DFT results

CHGNet 0.3.0 (machine-learned potential) predicts that Ga2Al8P4Sb5As (C2) (+1% biaxial strain in the (001) plane) has an atomic volume of 25.1 Å³/atom.
r²SCANh predicts that monoclinic ZrSnS₂Se₂ (Cm) has a calculated bandgap of 0.72 eV.
PET-OMat-S (machine-learned potential) predicts that monoclinic YMnIn (C2/m) has an enthalpy of formation of -0.16 eV/atom.
rev-vdW-DF2 predicts that HfZr2S6 (C2/m) has a calculated lowest direct band-gap energy E_dir of 0.844 eV.
PBEsol predicts that rhombohedral Tl₃WO₃F₃ (R3) has an enthalpy of formation of -1.90 eV/atom.
PET-MAD-S 1.6+D3(BJ) (machine-learned potential) predicts that CH4N2O (P21212) has a lowest Γ-point phonon frequency excluding acoustic modes (imaginary reported as negative) of 95.09 cm-1.
SevenNet-0 (machine-learned potential) predicts that tetragonal KAu₂PO₄ (I-42m) has an enthalpy of formation of -1.23 eV/atom.
r²SCAN+D3(BJ) gives trigonal In₂Al₄Sb₃As₃ (P3m1) (remark: doubtful: it includes the strain energy of another functional's geometry) an enthalpy of formation of -0.30 eV/atom.
LDA gives Mn2S3 (R-3c) (at 3 GPa) a D(E) averaged from about 0.2 eV below to about 0.2 eV above EF of 0.677 states/eV per atom and a largest single-site spin moment (m_max) of 1.849 μ_B.
r2SCAN predicts that tetragonal K₂Mg₂SbBi (P4mm) has a θD^el of 205.5 K.
PET-MAD-S 1.6 (machine-learned potential) gives ZnTiCl6 (Fm-3m) a shear modulus (VRH average) of 19.87 GPa, a Hill Young's modulus EH of 52.09 GPa, a stiffness matrix element C11 of 73.61 GPa, a stiffness matrix element C12 of 32.11 GPa, a stiffness matrix element C44 of 19.30 GPa and a ν_VRH of 0.311.
r2SCAN predicts that monoclinic Sr₄PbSnS₆ (C2/m) has an atomic volume of 27.1 Å³/atom.
MACE-MPA-0 (machine-learned potential) gives tetragonal Zr₂MnIr₂NiAl₂ (P-4m2) an enthalpy of formation of -0.67 eV/atom.
PBE0 predicts that trigonal HfSn₂S₆ (P-31m) has a calculated bandgap of 2.26 eV.
RPA@r²SCAN gives hexagonal AgHF₂ (P6₃/mmc) an enthalpy of formation of -1.31 eV/atom.
r2SCAN gives monoclinic InGa₄N₅ (Cm) (at 6 gigapascals) a longest Ga bond length in the first coordination shell of 1.952 Å and a volume change of -3.046 %.
B3LYP gives monoclinic RbCaVI₂Cl₄ (C2) (spin-paired calculation) (remark: doubtful: it includes the strain energy of another functional's geometry) a relative energy vs. FM start of 1803 meV per V atom.
PBEsol+D3(BJ) gives ZnCd3S4 (Pm) (remark: doubtful: it includes the strain energy of another functional's geometry) an enthalpy of formation of -0.69 eV/atom.
RPA@r²SCAN gives rhombohedral Sn₂STe (R-3m) a structural energy difference relative to the Amm2 form of -15.79 meV per atom.
PET-OMat-S (machine-learned potential) predicts that La3Cu (P4/mmm) has an enthalpy of formation of -0.06 eV/atom.
PBEsol gives cubic ZrMn₂ (Fd-3m) an enthalpy of formation of -0.23 eV/atom. Measurements on ZrMn2 (P63/mmc) find a formation enthalpy of -74.1 kJ/mol (powder, high-temperature direct synthesis calorimetry).
HLE17 predicts that Ba4IrS6 (R-3c) has a D(E) averaged from about 0.4 eV below to about 0.4 eV above EF of 0.726 states/eV per atom.
HSE06 predicts that Au3AgBi2In2 (Fmmm) has a calculated bandgap of 0.00 eV.
PBEsol gives MgCd2Cu2O5 (Cm) (remark: not the ground state) an enthalpy of formation of -1.08 eV/atom.